First-principles data

crystal, space group, case, functional, remark, computed band gap Eg [eV], experimental value
rhombohedral In4AlN4As, "R3m, No. 160", -1.2% strain applied along the [0001] axis, SG4, -, 0.0, -
orthorhombic ordered Ga0.25Al0.75P, "Pmm2, No. 25", +1.5% biaxial strain parallel to (100), QSGW, -, 2.4, -
tetragonal Ag4SeF2, "I4/mmm, No. 139", -, HSE06+D3, -, 2.0, -
tetragonal BaMgAg2Al, "I-4m2, No. 119", +1% strain applied along the [110] axis, LAK, -, 0.0, -
monoclinic VCrB2, "C2/m, No. 12", -, MN15-L, -, 0.0, -
C6H10N22O4, P-1, at 1.5 GPa, HSE06+D3(BJ), -, 4.0, -
monoclinic Ag2HfS2Se, "C2/m, No. 12", -, DFT (PBEsol), -, 0.9, -
Mg3Y4Sn, R-3m, -0.8% uniaxial strain along [11-20], DFT (PBEsol), -, 0.0, -
orthorhombic Rb2Ag2ZrSe4, "C222, No. 21", -, HSEsol, -, 2.4, -
monoclinic nickel pyrovanadate (Ni2V2O7), "C2/c, No. 15", -, SOGGA, not the ground state, 0.2, -
hexagonal Bi2Ge3O9, "P6_3/m, No. 176", +1.5% biaxial strain parallel to (0001), M06-SX, -, 4.9, -
trigonal BaCuO6I, "P312, No. 149", -, hybrid DFT (HSE06), "doubtful: the run may have ended in a false, metastable or unconverged electronic or spin state", 0.0, -
CaNiF6, R-3, +2.4% biaxial strain in the (11-20) plane, DFT (r2SCAN), -, 2.1, -
rhombohedral ordered Mg0.25Hg0.75S, "R3m, No. 160", -, evGW0@r2SCAN, -, 0.9, -
hexagonal Co6BSn2, "P-62m, No. 189", at the lattice parameters of Co6BGe2, vdW-DF-cx, -, 0.0, -
trigonal Ta2Pt3S6Se4, "P3m1, No. 156", -, r2SCAN+D3(BJ), -, 0.0, -
rhombohedral Rb2KCu3Sb2, "R-3m, No. 166", -, HSE12, -, 2.1, -
tetragonal cesium silver bismuth chloride (Cs2AgBiCl6), "I4/mmm, No. 139", -, hybrid DFT (HSE06), -, 2.7, "Cs2AgBiCl6 (double perovskite, Fm-3m): band gap 2.77 eV"
tetragonal Fe5CoRh2, "I4/mmm, No. 139", -0.75% biaxial strain parallel to (001), DFT (r2SCAN), -, 0.0, -
orthorhombic Ca2CdPSb, "Cmc2_1, No. 36", +0.5% strain applied along the [100] axis, GLLB-SC, -, 1.5, -
Ge2Bi2Se5, -, "freestanding sheet, strained -0.5% along both in-plane axes", hybrid DFT (HSE06), -, 1.1, -
rhombohedral Bi2Se3, R-3m, +1% uniaxial strain along [11-20], mTASK, -, 1.3, "unstrained Bi2Se3 (trigonal layered, R-3m): band gap 0.2 eV (optical measurement)"
orthorhombic RuCrSb2, "Pmc2_1, No. 26", spin-parallel state, AM05, -, 0.0, -
tetragonal TiSiP, "P4/nmm, No. 129", +1.5% strain applied along the [110] axis, WC, -, 0.0, -
hexagonal Nb3GaC2, "P6_3/mmc, No. 194", -, r2SCAN+rVV10, -, 0.0, -
rhombohedral Cd4PbTe5, "R-3m, No. 166", -, hybrid DFT (HSE06), -, 0.0, -
monoclinic Ni8Sb2P, "C2/m, No. 12", -, hybrid DFT (HSE06), -, 0.0, -
orthorhombic C4H16Cl6N2Pt, "Immm, No. 71", at 4 GPa, r2SCANh, -, 3.1, -
cubic MnPd2In, "Fm-3m, No. 225", "(001) plane strained biaxially by +3%, remaining dimensions unchanged", LDA (VWN), -, 0.0, -
hexagonal BaCo2Ge, "P6_3/mmc, No. 194", at 6 GPa, PBEsol+DMFT, -, 0.0, -
CeFeGa2, Cmcm, -, hybrid DFT (HSE06), doubtful: it relaxed to a cell whose proportions differ from the given one's by over 8%, 0.0, -
tetragonal Co2CuIn2, "I4/mmm, No. 139", -2.4% strain applied along the [100] axis, DFT (PBEsol), -, 0.0, -